Calculated properties

Crystal  Space group  lab value  Functional  Volume [Å³ per atom]
rock-salt CdS  Fm-3m  CdS (F-43m): volume 24.81 Å³/atom (diffraction)  PET-MAD-S 1.6 (machine-learned potential)  20.2